ZnFe6Si (P4/mmm), fixed Fe6SnSi cell by SOGGA11 => magnetic moment 1.62 μB/atom
RhIrCoW (I-4m2) by DFT-r2SCAN => magnetic moment 0.47 μB/atom
rhombohedral FeBiO3, -3% biaxial strain parallel to (0001) by DFT-HSE06 => magnetic moment 0.00 μB/atom [observed: FeBiO3 (perovskite): saturation moment per atom 0.01 μB (in a saturating field, 5 K, weak ferromagnetism of canted antiferromagnet, epitaxial film, SQUID magnetometry)]
Co2MnGe (Fm-3m), under uniaxial strain of +1.6% in the [111] direction, other dimensions fixed by LAK => magnetic moment 1.28 μB/atom [observed: unstrained Co2MnGe (Fm-3m): saturation moment per atom 1.245 μB (5 K, SQUID magnetometry)]
CrFe2Ti (P4/mmm) by rSCAN (remark: doubtful) => magnetic moment 0.65 μB/atom
VNbF6 (I4/mmm) by DFT-HSE06 => magnetic moment 0.00 μB/atom
GdAsO4 (I41/amd) by SOGGA => magnetic moment 1.17 μB/atom
BaFeZnF6 (P312) by TPSS => magnetic moment 0.44 μB/atom
FeReMn2B4 (Pm) by DFT-r2SCAN => magnetic moment 0.95 μB/atom
AlNi2Pd (P4/mmm), under uniaxial strain of -1.5% in the [001] direction by DFT-r2SCAN => magnetic moment 0.21 μB/atom
RuMgO4F (C2/m) by PBEsol+SOC => magnetic moment 0.14 μB/atom
AuPtRuV (Pmmm), -3% biaxial strain parallel to (100) by DFT-r2SCAN (remark: doubtful) => magnetic moment 0.09 μB/atom